Compound & Space group & System & Theory & Computed band gap [eV] & experimental value \\
\hline
CaZrN2 & R-3m & P2/m order with 50% unlike pairs & r2SCAN+SOC & 0.81 & - \\
alpha-PbO2-type SnO$_{2}$ & - & -4.5% biaxial strain in the (100) plane & hybrid DFT (HSE06) & 3.31 & SnO2 (Pbcn): band gap 3.74 eV (film, optical transmission) \\
Ba2CoPO6 & Fm-3m & spins alternating (001) planes & hybrid DFT (HSE06) & 2.06 & - \\
Cu2GaAlS4 & P1 & - & r2SCAN0 & 2.42 & - \\
AlIn$_{2}$Se$_{3}$ & P1, No. 1 & +2.4% uniaxial strain along [010] & sX-LDA & 1.25 & - \\
As$_{4}$Te$_{5}$ & P2$_{1}$/m, No. 11 & at 1 GPa & mBJ & 0.91 & - \\
Mn$_{2}$CoS$_{2}$O$_{4}$ & Cm, No. 8 & +0.8% uniaxial strain along [010] & HISS & 0.00 & - \\
Li2HCl & R-3m & - & DFT (LDA) & 3.79 & - \\
InGa5Te3Se3 & Cm & -0.5% biaxial strain in the (001) plane & HLE17 & 1.38 & - \\
Pb2ZnS2Se & Cmc21 & -0.5% biaxial strain in the (001) plane & hybrid DFT (HSE06) & 1.58 & - \\
NaBaTiBiO6 & F-43m & +1% biaxial strain in the (001) plane & DD-RSH-CAM & 2.99 & - \\
Ti$_{3}$Si$_{5}$C$_{8}$ & P3m1, No. 156 & -2% biaxial strain in the (11-20) plane & hybrid DFT (HSE06) & 1.55 & - \\
SrLaCu$_{2}$Ge$_{12}$ & I4/mmm, No. 139 & -0.5% biaxial strain in the (100) plane & GAM & 0.00 & - \\
Fe & Fm$\bar{3}$m, No. 225 & spins parallel & MS-B86bl & 0.00 & Fe (phase not stated): band gap 0 eV (a metal, no gap) \\
Li2RaSiSe4 & I-42m & - & sX-LDA & 2.46 & - \\
Na$_{2}$MnSnSe$_{4}$ & I$\bar{4}$, No. 82 & +2.4% uniaxial strain along [001], other dimensions held & hybrid DFT (HSE06) & 2.21 & - \\